Simulation summary

Compound  Space group  Case  experiment  Theory  Remark  Result
W2NbZrN4  Pmm2  -  -  r²SCAN  -  first-shell N bond distance (max.) 2.292 Å
ordered Ge0.25Si0.75O2  P312  -  -  GGA-PBEsol  -  ΔHf -2.57 eV per atom
Ga2In3N3As2  Imm2  -  -  GGA-PBE  -  V/N 18.8 Å³/atom
ZrTiSe4  -  sheet, +2% biaxial strain in its plane  -  RPBE  doubtful  strain energy per atom 6.876 meV per atom
ordered CdTe0.5Se0.5  P-4m2  under biaxial strain of -3% in the (001) plane  -  PBEsol+D3(BJ)  -  V/N 29.8 Å³/atom
hcp Ni  P63/mmc  -  Ni (Fm-3m): shear modulus 80 GPa; Ni (fcc, Fm-3m): Young's modulus 200 GPa (298 K), ordered moment 0.6 μB (for Ni, 0 K, neutron diffraction)  r2SCAN+rVV10  -  electronic DOS in a window of about ±0.2 eV centered on the Fermi energy 1.514 states/eV per atom; spin polarisation near the Fermi level -81.26 %; Voigt–Reuss–Hill shear modulus 93.16 GPa; isotropic Young's modulus in the Voigt–Reuss–Hill (VRH) scheme 244.9 GPa; maximum local spin moment 0.721 μB; energy relative to fcc 42.15 meV per atom
TiMn2  P63/mmc  +2.4% biaxial strain in the (0001) plane  -  GGA-PBE  -  εzz (z normal to the (0001) plane) -2.261 %
LaOs4Sb12  Im-3  at 8 GPa  LaOs4Sb12 (Im-3) at ambient pressure: band gap 0 eV (a metal, no gap)  GGA-PBE  -  computed energy band gap 0.00 eV
germanium monoselenide  Cmcm  -  GeSe (orthorhombic, Pnma): density 5.6 g/cm³ (298 K)  rev-vdW-DF2  -  unit-cell parameter a 4.018 Å; lattice constant b 11.29 Å; c-axis lattice parameter 4.052 Å; crystal density 5.482 g cm⁻³; mean NN distance 2.529 Å
NbTaO5  Cm  -  -  GW (G₀W₀@PBE)  -  computed energy band gap 3.77 eV
NiCa2F6  Cmce  -  -  r²SCAN  -  maximum local spin moment 1.770 μB
TaVO2Se2  Cmmm  -  -  GGA-PBE  doubtful: it includes the strain energy of another functional's geometry  ΔHf -1.48 eV per atom
aluminium niobate  I4_1/a  pressurized to 5 GPa  -  PET-OMat-S (machine-learned potential)  -  V/N 9.8 Å³/atom
zirconium diselenide  P-3m1  -  density 5.48 g/cm³ (hexagonal), a = 3.772, c = 6.128 Å (CdI2 type, single crystal)  PBE+D3(BJ)  -  crystal density 5.671 g cm⁻³; mean NN distance 2.686 Å; unit-cell parameter a 3.737 Å; c-axis lattice parameter 6.032 Å; avg. NN distance at the Zr site (6 neighbors) 2.686 Å
PdCoSe2  R-3m  +1.2% biaxial strain in the (0001) plane  -  PET-OMat-S (machine-learned potential)  -  strain energy per atom 1.610 meV per atom; mean in-plane stress σ∥ (positive = tensile) 1.168 GPa
thortveitite-type indium germanate  -  +1% uniaxial strain parallel to [001]  unstrained In2Ge2O7 (C2/m): band gap 4.43 eV  HSE06@PBE  -  computed energy band gap 3.74 eV
InPt5As  P4/mmm  +3% biaxial strain in (100), no Poisson relaxation  -  MACE-MPA-0 (machine-learned potential)  -  strain energy per atom 34.79 meV per atom; mean in-plane stress σ∥ (positive = tensile) 10.10 GPa
ZrPdSe4  P2/m  -  -  revTPSS  doubtful: it includes the strain energy of another functional's geometry  ΔHf -0.74 eV per atom
ordered MoS0.25Se1.75  Cm  -  -  rSCAN  -  computed minimum direct energy gap 1.257 eV
ReVS3Se  P3m1  -  -  PBE+D3(BJ)  -  magnetization M 0.06 μB/atom
NbV4N5  R-3m  -  -  GGA-PBE  -  electronic DOS in a window of about ±0.2 eV centered on the Fermi energy 0.756 states/eV per atom
FeY2SbO7  Imma  -  -  PBE+U  -  ΔHf -2.90 eV per atom
zinc blende aluminium phosphide  F-43m  +1.5% uniaxial strain parallel to [001]  -  PET-MAD-S 1.6+D3(BJ) (machine-learned potential)  -  V/N 20.3 Å³/atom
RbBa2PCl2  P-6m2  -  -  PET-OMat-S (machine-learned potential)  -  lowest optical phonon frequency at Γ (imaginary shown as negative) 29.38 cm^-1
nickel monoaluminide  C2/m  under biaxial strain of -1% in the (010) plane  unstrained NiAl (Pm-3m): volume 11.96 Å³/atom (diffraction)  DFT-LDA  -  V/N 11.7 Å³/atom
phenacite-type germanium(IV) nitride  -  -  -  GGA-PBEsol  -  V/N 12.4 Å³/atom
Pt3Ni4Ge3Si  P3m1  -0.8% biaxial strain in the (0001) plane  -  GGA-PBEsol  -  V/N 13.9 Å³/atom
Sc4Ti3O12  R-3  -  -  GGA-PBE  -  ΔHf -3.23 eV per atom
PdCo3  Imm2  -3.6% biaxial strain in (010), no Poisson relaxation  -  PET-OMat-S (machine-learned potential)  -  strain energy per atom 34.70 meV per atom; mean in-plane stress σ∥ (positive = tensile) -11.95 GPa
GeSSe  P3m1  -  -  DFT-LDA  -  ΔHf -0.23 eV per atom
CdSnO3  C2/m  +1.6% biaxial strain in the (100) plane  unstrained CdSnO3 (perovskite): band gap 3.0 eV  HSE06@PBE  -  computed energy band gap 2.23 eV
TiCo  P-3m1  -  -  GGA-PBEsol  -  magnetization M 0.69 μB/atom